Computed values

Compound & Space group & Case & expt. & Theory & Remark & Result \\
\hline
Al7P2AsSb4 & R3m, rhombohedral & Ge(Sb) (site 1 of 4), 1/16 substitution & - & r2SCAN meta-GGA & - & a-axis length 4.154 Å; lattice parameter c 71.85 Å; mean dopant-site bond length (CN = 4) 2.451 Å; volumetric strain based on volume per atom -0.958 % \\
Fe5Al & P4/mmm, tetragonal & Si(Al), 1/4 substitution & - & DFT (PBEsol) & - & a-axis length 2.803 Å; lattice parameter c 8.358 Å; mean dopant-site bond length (CN = 14) 2.589 Å; volumetric strain based on volume per atom -1.186 % \\
Ca2IrPt3Al4 & P-4m2, tetragonal & - & - & r2SCAN meta-GGA & - & a-axis length 4.233 Å; lattice parameter c 10.28 Å \\
Ag8Sn & I4/mmm, tetragonal & Pb(Ag) (next to 10 Ag and 2 Sn), 1/24 substitution & - & r2SCAN meta-GGA & - & a-axis length 8.788 Å; lattice parameter c 4.294 Å; mean dopant-site bond length (CN = 12) 3.033 Å; volumetric strain based on volume per atom 2.690 % \\
V2CdCl6 & C2/m, monoclinic & - & - & r2SCAN+rVV10 & not the ground state & a-axis length 13.20 Å; lattice parameter b 3.678 Å; lattice parameter c 8.621 Å \\
Al2GeTe & I-42d, tetragonal & As(Te), 1/10 substitution & - & r2SCAN meta-GGA & - & a-axis length 5.953 Å; lattice parameter c 11.91 Å; mean dopant-site bond length (CN = 4) 2.498 Å; volumetric strain based on volume per atom -1.405 % \\
In3GaAs4 & P3m1 & - & - & r2SCAN meta-GGA & - & a-axis length 4.234 Å; lattice parameter c 13.96 Å \\
Ti2MoCr3 & P4/mmm, tetragonal & - & - & r2SCAN meta-GGA & doubtful: a missing or small moment may come from starting with too little spin, or none & a-axis length 3.005 Å; lattice parameter c 9.067 Å; volumetric mass density 7.053 g/cc; ⟨d_NN⟩ 2.590 Å; average nearest-neighbor distance around Mo (CN = 8) 2.578 Å \\
Cs2MoOBr5 & I4mm, tetragonal & F(O), 1/4 substitution & - & r2SCAN meta-GGA & - & a-axis length 7.647 Å; lattice parameter c 10.70 Å; average distance from the impurity site to its closest neighbour 1.921 Å; volumetric strain based on volume per atom 0.065 % \\
MgGa2Te4 & I-4, tetragonal & Br(Te), 1/20 substitution & - & r2SCAN meta-GGA & - & a-axis length 6.173 Å; lattice parameter c 12.02 Å; mean dopant-site bond length (CN = 3) 2.756 Å; volumetric strain based on volume per atom 0.146 % \\
TaMo4CN4 & P3m1 & Cr substituting for Mo (site 1 of 4), 6.25% Cr & - & DFT (PBEsol) & - & a-axis length 2.872 Å; lattice parameter c 14.04 Å; mean dopant-site bond length (CN = 6) 2.166 Å; volumetric strain based on volume per atom -0.660 % \\
Si-III & - & Nb(Si), 1/64 substitution & - & r2SCAN meta-GGA & - & a-axis length 6.642 Å; mean dopant-site bond length (CN = 4) 2.545 Å; volumetric strain based on volume per atom -0.191 % \\
Ni7Ge & P-6m2, hexagonal & Co(Ni) (site 1 of 3), 7.14% Co substitution & - & r2SCAN meta-GGA & - & a-axis length 4.956 Å; lattice parameter c 4.073 Å; mean dopant-site bond length (CN = 12) 2.478 Å; volumetric strain based on volume per atom 0.168 % \\
Ba2Pt3CuGe4 & C222, orthorhombic & Co(Pt) (4-fold site), 1/9 substitution & - & r2SCAN meta-GGA & - & a-axis length 6.328 Å; lattice parameter b 6.370 Å; lattice parameter c 10.16 Å; mean dopant-site bond length (CN = 4) 2.394 Å; volumetric strain based on volume per atom -0.965 % \\
InGa2P3 & Pmn21 & Ge substituting for P (next to 1 Ga and 3 In), 1 in 12 & - & r2SCAN meta-GGA & - & a-axis length 3.918 Å; lattice parameter b 12.03 Å; lattice parameter c 5.638 Å; mean dopant-site bond length (CN = 4) 2.537 Å; volumetric strain based on volume per atom 0.799 % \\
ZrTiCu & P4/nmm & V substituting for Ti, 1 in 8 & - & r2SCAN meta-GGA & - & a-axis length 3.068 Å; lattice parameter c 10.83 Å; mean dopant-site bond length (CN = 8) 2.618 Å; volumetric strain based on volume per atom -0.879 % \\
Cu6TaVTe8 & P-4m2, tetragonal & Sb(Te) (next to 3 Cu and 1 V), 6.25% Sb substitution & - & r2SCAN meta-GGA & - & a-axis length 8.389 Å; lattice parameter c 5.931 Å; mean dopant-site bond length (CN = 4) 2.562 Å; volumetric strain based on volume per atom -0.075 % \\
MgRh2NiC & P4/mmm, tetragonal & Ag(Rh), 1/12 substitution & - & r2SCAN meta-GGA & - & a-axis length 4.070 Å; lattice parameter c 3.761 Å; mean dopant-site bond length (CN = 2) 2.120 Å; volumetric strain based on volume per atom 1.209 % \\
Ta2NbVN4 & Pmm2 & P substituting for N (next to 1 Nb, 3 Ta and 2 V), 1 in 16 & - & r2SCAN meta-GGA & - & a-axis length 2.937 Å; lattice parameter b 5.701 Å; lattice parameter c 5.069 Å; mean dopant-site bond length (CN = 6) 2.324 Å; volumetric strain based on volume per atom 3.078 % \\
Nb3In & Pm-3n, cubic & - & a = 5.303 Å (experimental column of Table I) & DFT (PBEsol) & - & a-axis length 5.260 Å \\
LaRu2In2B & P4/mmm & P substituting for B, 1 in 4 & - & r2SCAN meta-GGA & - & a-axis length 4.338 Å; lattice parameter c 6.110 Å; mean dopant-site bond length (CN = 4) 2.249 Å; volumetric strain based on volume per atom 2.327 % \\
Zr4S7Se & - & I(S) (site 3 of 3) in a sheet, 1/21 substitution & - & r2SCAN meta-GGA & - & a-axis length 7.420 Å; thickness d from the bottommost to the topmost atom 3.652 Å; mean dopant-site bond length (CN = 3) 3.059 Å; per-atom area change ΔA/A_0 0.189 % \\
MgCdSSe & P4/mmm, tetragonal & - & - & DFT (PBEsol) & - & a-axis length 3.849 Å; lattice parameter c 5.440 Å \\
Cs2PdH2 & I4/mmm, tetragonal & Rb(Cs), 1/10 substitution & - & r2SCAN meta-GGA & - & a-axis length 4.477 Å; lattice parameter c 13.31 Å; mean dopant-site bond length (CN = 5) 3.045 Å; volumetric strain based on volume per atom -1.257 % \\
Ti4Ru5Ge & P4/mmm, tetragonal & - & - & r2SCAN meta-GGA & - & a-axis length 3.062 Å; lattice parameter c 15.17 Å; volumetric mass density 8.983 g/cc; ⟨d_NN⟩ 2.637 Å; minimum interatomic distance 2.608 Å \\
MgScPd4Ga2 & P4/mmm, tetragonal & - & - & r2SCAN meta-GGA & - & a-axis length 4.472 Å; lattice parameter c 6.169 Å \\
SiO2 & Pnnm, orthorhombic & - & - & HSE06 hybrid DFT & - & a-axis length 5.040 Å; lattice parameter b 8.847 Å; lattice parameter c 8.706 Å \\
SnGe3STe3 & Pm, monoclinic & Se(Te) (next to 6 Ge), 1/12 substitution & - & r2SCAN meta-GGA & - & a-axis length 4.487 Å; lattice parameter b 8.256 Å; lattice parameter c 6.044 Å; mean dopant-site bond length (CN = 6) 3.073 Å; volumetric strain based on volume per atom -0.686 % \\
ScTe3 & Cmcm, orthorhombic & - & - & r2SCAN+D3(BJ) & - & a-axis length 4.232 Å; lattice parameter b 24.91 Å; lattice parameter c 4.232 Å; volumetric mass density 6.369 g/cc; ⟨d_NN⟩ 2.993 Å; mean interlayer d-spacing 12.46 Å \\
SrHg3 & P63/mmc & Ba substituting for Sr, 25% Ba & - & r2SCAN meta-GGA & - & a-axis length 7.039 Å; lattice parameter c 5.240 Å; mean dopant-site bond length (CN = 12) 3.493 Å; volumetric strain based on volume per atom 2.558 % \\
BiS2 & C2/m, monoclinic & - & - & HSE06+D3 & - & a-axis length 15.76 Å; lattice parameter b 4.015 Å; lattice parameter c 11.51 Å; volumetric mass density 6.268 g/cc; ⟨d_NN⟩ 2.408 Å; lattice angle β of the conventional cell 127.4 ° \\
Ti3CrAl2C2 & P3m1 & V substituting for Ti (site 3 of 3), 1 in 12 & - & r2SCAN meta-GGA & - & a-axis length 2.987 Å; lattice parameter c 13.35 Å; mean dopant-site bond length (CN = 3) 2.020 Å; volumetric strain based on volume per atom -1.038 % \\